First-principles data

We ran r²SCAN+rVV10 on CH8N4O4Te (No. 2) (under biaxial strain of +2% in the (100) plane) and found that its calculated energy gap is 3.25 eV.
When cadmium germanium phosphide chalcopyrite is calculated with HSE06 hybrid DFT, the calculated energy gap is 1.72 eV. In experiments on it, the band gap is 1.8 eV.
We ran DFT (PBEsol) on hexagonal SrNiO3 (P63/mmc) (at 9 GPa) and found that its calculated energy gap is 0.95 eV.
When Ag2 Co2 Ir3 (No. 8) (under biaxial strain of -1.6% in the (001) plane) is calculated with PBEsol+DMFT, the calculated energy gap is 0.00 eV.
When Fe-langasite Sr3Fe3Si2NbO14 (uud state) is calculated with DD-RSH-CAM, the calculated energy gap is 6.17 eV.
When LiBa2CuO4 (P4/mmm) is calculated with HSE06 hybrid DFT, the calculated energy gap is 1.83 eV.
When Au1 Ir1 Mo1 (No. 11) (in the MoIrNi lattice) is calculated with DFT (PBEsol), the calculated energy gap is 0.00 eV.
When La1 Ni2 Pd3 (No. 191) is calculated with LAK, the calculated energy gap is 0.00 eV.